Task: estimate the PET-OMAD-S (machine-learned potential) result for a neutral N interstitial in TaAs (P-6m2) (36-atom cell, As-rich).
Answer: formation enthalpy 0.01 eV

Task: estimate the rVV10 result for a (0 1 0)-oriented surface of SiO2 (Cc, no. 9) (thickness t = 13.1 Å) (remark: doubtful: it includes the strain energy of another functional's geometry).
Answer: surface energy per unit area 1.81 J m-2
Experimentally, SiO2 (phase not stated) has a mean surface energy of 0.287 J/m² (surface free energy in vacuo).

Q: What does PET-OMat-S (machine-learned potential) give for CoAgAl2 (P4/mmm, no. 123) (remark: without LO-TO splitting)?
A: The ω_max(Γ) is 351 cm-1.

Task: estimate the DFT-PBE result for a (0001)-oriented surface of Li5Sn2 (R-3m, no. 166) (thickness t = 19.8 Å).
Answer: electronic density of states near the Fermi level (within about 0.2 eV) 0.365 states/eV per atom

Q: What does PET-OMat-S+D3(BJ) (machine-learned potential) give for Hf3SeS5 (P31m, no. 157)?
A: The G_Hill is 25.64 GPa, the aggregate Young's modulus Y (VRH) is 62.64 GPa, the highest Gamma-point phonon wavenumber of the calculated cell is 323.3 cm-1, the ΔE_mix vs. P-3m1 HfSe2 and P-3m1 HfS2 is 1.789 meV atom⁻¹ and the Voigt-Reuss-Hill Poisson ratio ν_VRH is 0.222.

Q: What does HSE03 give for a (11-20)-oriented surface of Tl2TiF6 (P-3m1, no. 164) (thickness t = 11.8 Å)?
A: The valence band maximum below the vacuum level is 8.31 eV.

Q: What does DFT-PBEsol give for a (11-20) slab of CaAlSi (thickness: approx. 10 Å, indexing: ordered cell, substitution: Sr for outermost Ca)?
A: The work function φ is 3.69 eV.

Q: What does DFT-PBE give for NbN (I41md)?
A: The enthalpy of formation is -1.14 eV atom⁻¹.
Experiment gives NbN (ε, hexagonal, P63/mmc) a formation enthalpy of -234 kJ/mol.

Task: estimate the DFT-PBEsol result for LuAlGa2O6 (Cm).
Answer: enthalpy of formation -2.56 eV atom⁻¹

Q: What does DFT-r2SCAN give for a (1 0 0)-oriented surface of IrPtGe2 (Pmn21, no. 31) (thickness t = 7.4 Å)?
A: The mean NN distance is 2.435 Å, the slab thickness d between the centres of the outermost atoms is 5.732 Å and the shortest nearest-neighbor distance is 2.408 Å.

Q: What does MACE-MPA-0 (machine-learned potential) give for InGa3Al2As2Sb4 (Cm)?
A: The bulk modulus B_0 is 52 GPa.

Q: What does PBE+D3(BJ) give for Pb substituting for Sb in BiSbSeTe2 (R3m) (1 in 7)?
A: The energy of substitution is -0.05 eV.

Q: What does DFT-PBE give for La substituting for Sr in SrTiO3 (P4/mmm, no. 123) (+1% biaxial strain in the (001) plane, 1/6 doping)?
A: The unit cell dimension a is 3.981 Å, the c-axis length is 3.919 Å, the ⟨d⟩ from the doped site to its 12 NNs is 2.756 Å and the relative change in volume per atom is 0.043 %.

Task: estimate the DFT-PBE result for a sheet of As2SeS2 (remark: doubtful).
Answer: unit cell dimension a 4.615 Å

Task: estimate the DFT-PBEsol result for a neutral Cd-on-Hg antisite (site 1 of 4) in CdHg3Te4 (Pmm2) (32-atom cell, from the pure elements).
Answer: formation enthalpy -0.46 eV

Q: What does DFT-PBE give for Na3LiBrCl3 (R3m, no. 160)?
A: The ρ is 1.870 g/cm³, the mean NN distance is 2.551 Å, the unit cell dimension a is 8.649 Å, the c-axis length is 10.78 Å, the mean interatomic distance between bromine and its 4 nearest neighbouring atoms is 2.762 Å and the mean interatomic distance between chlorine and its 4 nearest neighbouring atoms is 2.639 Å.

Task: estimate the rSCAN result for a 2D form of NbMoSe4 (Pmma, no. 51) (1L).
Answer: work function φ 5.68 eV

Q: What does DFT-PBE give for Zn substituting for Sn in Ag6SnSb (Pmm2) (1 in 4)?
A: The electronic density of states near the Fermi level (within about 0.4 eV) is 0.280 states/eV per atom.

Q: What does DFT-PBE give for a (11-20)-oriented surface of Hg3Zn2Se2Te3 (R3m, no. 160) (thickness t = 6.7 Å)?
A: The surface energy per unit area is 0.13 J m-2.

Q: What does DFT-PBE give for a neutral monovacancy in α-Ti (36 atoms per supercell)?
A: The electronic density of states near the Fermi level (within about 0.4 eV) is 1.305 states/eV per atom.

Task: estimate the DFT-PBEsol result for ZrB12 (Fm-3m, no. 225).
Answer: unit cell dimension a 7.368 Å, ρ 3.669 g/cm³, mean NN distance 1.758 Å and shortest nearest-neighbor distance 1.677 Å
Measurements on it find a = 7.408 Å and a density of 3.63 g/cm³ (D2f (UB12 type), X-ray density).

Task: estimate the vdW-DF-cx result for a (0001)-oriented surface of C40 TaSi2 (thickness t = 8.8 Å) (remark: doubtful: it includes the strain energy of another functional's geometry).
Answer: surface energy per unit area 2.75 J m-2

Task: estimate the DFT-PBE result for a (10-10)-oriented surface of hexagonal CdS (thickness t = 14.6 Å).
Answer: surface energy per unit area 0.32 J m-2

Task: estimate the DFT-r2SCAN result for a neutral native Sb interstitial in BiSb3Te6 (Cm, no. 8) (30-atom supercell, referenced to the pure elements) (remark: doubtful: it includes the strain energy of another functional's geometry).
Answer: formation enthalpy 2.17 eV